beta-beryllium nitride, biaxial ε∥ = +1.2%, (0001) plane by DFT-HSE06 => mean atomic volume 6.9 A^3/atom; vs measured: unstrained Be3N2 (Ia-3): volume = 6.75 Å³/atom (diffraction)
WC-type niobium nitride, [11-20], [1-100] shear strain component = +4.5% by DFT-r2SCAN (remark: doubtful) => Drude plasma energy ħω_p averaged over directions 1.613 eV; vs measured: NbN (Fm-3m): plasma energy = 7.17 eV (film, 295 K, Drude-Lorentz fit to published optical spectra)